Computed values

Within DFT (PBEsol), Y₂In₂AlN₅ [R3̄m] is found to have an elastic Debye temperature of 523.4 K.
Within DFT (r2SCAN), L12 Pt₃Al (+1.6% biaxial strain in the (110) plane, other dimensions held) is found to have a lowest optical phonon at the zone centre (negative if imaginary) of 83.86 cm⁻¹.
Within rev-vdW-DF2, SrMgZnAgSi2 [Cm] is found to have a density of states within about 0.4 eV of the Fermi level of 0.339 states/eV per atom.
CoPt₅ [P4/mmm] was studied in hybrid DFT (HSE06), where its volume equals 14.8 Å³ per atom.
Within DFT (PBEsol), InAl₃PAs₃ [Pmm2] (-1% uniaxial strain along [010]) is found to have a lowest optical phonon at the zone centre (negative if imaginary) of 55.32 cm⁻¹.
RbYS₂ [P3̄m1] was studied in DFT (r2SCAN), where its formation energy equals -2.14 eV per atom.
Within DFT (LDA), PbBi2S4 [R-3m] is found to have a volume of 24.8 Å³ per atom. In experiments on PbBi2S4 (Pnma), the volume is 24.86 Å³/atom (diffraction).
In₂SeS [Cm] was studied in r2SCAN0, where its calculated smallest direct gap equals 3.006 eV.
Ti₂CuAl₃ [P3m1] was studied in DFT (PBEsol), where its formation energy equals -0.11 eV per atom.
Rh₂CuAl [P4/mmm] was studied in hybrid DFT (HSE06), where its bulk modulus equals 209 GPa.
CdAg2ZrS4 [I-4] was studied in PET-OMat-S (machine-learned potential), where its formation energy equals -0.72 eV per atom.
Within hybrid DFT (HSE06), CsHS₃ [P2₁] is found to have an electron effective mass of 1.07 electron masses.
WMo₂Se₂Te₄ [P6̄m2] (-4.5% biaxial strain in the (0001) plane, other dimensions held) was studied in DFT (LDA), where its energy relative to the unstrained cell equals 63.32 meV/atom and its mean in-plane stress, positive in tension equals -10.63 GPa.
Within DFT (r2SCAN), MoBr₃ (molybdenum(III) bromide) [R3̄c] (remark: not the ground state; doubtful: two programs disagree under PBEsol) is found to have a formation energy of -0.81 eV per atom. Experimentally, MoBr3 (phase not stated) has a formation enthalpy of -284 kJ/mol, or -0.736 eV/atom (298 K).
CuNbO₃ [C2/m] (-1% biaxial strain in the (001) plane) was studied in hybrid DFT (HSE06), where its longest distance from Nb to its first shell of neighbours equals 2.246 Å and its strain normal to the (001) plane equals 0.362 %.
Within PBEsol+D3, AgAuGa₂Se₄ [P2/m] is found to have a bulk modulus of 16 GPa.
Within OFR2, Pt₃Zn₂Sb [P3̄m1] is found to have a volume of 16.2 Å³ per atom.
Within DFT (r2SCAN), SnSi₃CGe₃ [R3m] is found to have a volume of 19.9 Å³ per atom.
TiIr [Cmmm] was studied in DFT (PBEsol), where its transverse speed of sound in a polycrystal equals 2.425 km/s and its elastic Debye temperature equals 332.4 K.
Within HSE06+D3(BJ), Ga₂S₅ [C2/m] is found to have a formation energy of -0.53 eV per atom.
Cd4ZnS2Se3 [Imm2] was studied in TASK, where its calculated smallest direct gap equals 2.191 eV.
Mo₆CoCu [Pm3̄] was studied in DFT (PBEsol), where its magnetic moment equals 0.11 μB per atom.
Within DFT (LDA), NaCaAs [F4̄3m] is found to have a formation energy of -0.89 eV per atom.
Within DFT (PBEsol), Ba₂CuO₃ [Immm] (-0.5% uniaxial strain along [001]) is found to have a lowest optical phonon at the zone centre (negative if imaginary) of 88.74 cm⁻¹.